{"formula": "hcp lutetium", "xc": "HSE06", "Lu spin magnetic moment ms [μB]": 0.35}
{"formula": "rhombohedral Co3Lu", "sg": "R-3m, rhombohedral", "xc": "r²SCAN0", "Lu spin magnetic moment ms [μB]": 0.41, "Co spin magnetic moment ms [μB]": 2.24}
{"formula": "C15 LuFe2", "sg": "Fd-3m", "measured": "ordered moment = 1.7 μB (C15 cubic Laves, for Fe, neutron diffraction)", "xc": "HSEsol", "Lu spin magnetic moment ms [μB]": 0.55, "Fe spin magnetic moment ms [μB]": 2.92}